Simulation summary

r2SCAN+rVV10 run on Mg5Al2Sb6 (#55) finished: V/N = 25.6 Å³ per atom
r2SCAN+rVV10 run on Cs3Na3MgBr8 (#166) finished: V/N = 35.2 Å³ per atom
r2SCAN+rVV10 run on Sr2MnSbSe5 (#36) finished: V/N = 26.6 Å³ per atom
r2SCAN meta-GGA run on NaAgBe2Cl6 (#15) finished: V/N = 21.6 Å³ per atom
r2SCAN+rVV10 run on C18H15Cl2NO3 (#2) finished: V/N = 10.4 Å³ per atom
r2SCAN+U run on Pu2O(PO4)2 (#20) finished: V/N = 15.3 Å³ per atom
r2SCAN+U+rVV10 run on Cs3CoCl7 (#14) finished: V/N = 30.1 Å³ per atom
r2SCAN meta-GGA run on Li3RaAs2 (#12) finished: V/N = 22.4 Å³ per atom
r2SCAN meta-GGA run on PdAu14Sb (#38) finished: V/N = 17.8 Å³ per atom
r2SCAN meta-GGA run on AgSn4(PO4)6 (#2) finished: V/N = 13.2 Å³ per atom
r2SCAN+U+rVV10 run on CdMnGeCl6 (#102) finished: V/N = 24.4 Å³ per atom
r2SCAN meta-GGA run on IrSe2 (#62) finished: V/N = 19.8 Å³ per atom; vs experimental value: volume 19.35 Å³/atom (diffraction)
r2SCAN meta-GGA run on MgTiZn4 (#47) finished: V/N = 15.6 Å³ per atom
r2SCAN meta-GGA run on Zr5Al2Te2 (#64) finished: V/N = 21.9 Å³ per atom
r2SCAN meta-GGA run on SrCa2Mg2 (P21/m) finished: V/N = 36.0 Å³ per atom
r2SCAN+rVV10 run on C15H12N2OS (P-1) finished: V/N = 9.6 Å³ per atom
r2SCAN+rVV10 run on Sb3Se2 (#166) finished: V/N = 27.7 Å³ per atom
r2SCAN+rVV10 run on BaAu2SnBi (P21/m) finished: V/N = 27.1 Å³ per atom
r2SCAN meta-GGA run on La5Sn13 (Immm) finished: V/N = 29.3 Å³ per atom
r2SCAN meta-GGA run on AgAlO2 (#160) finished: V/N = 10.7 Å³ per atom; vs experimental value: AgAlO2 (P63/mmc): volume 11.09 Å³/atom (diffraction)
r2SCAN+U run on KSrMnO4 (#19) finished: V/N = 15.1 Å³ per atom
r2SCAN meta-GGA run on SrMgRuGa2 (#123) finished: V/N = 22.8 Å³ per atom
r2SCAN+U+rVV10 run on NiV2F12 (#2) finished: V/N = 11.8 Å³ per atom
r2SCAN meta-GGA run on Na3Mg2NpS6 (#12) finished: V/N = 20.6 Å³ per atom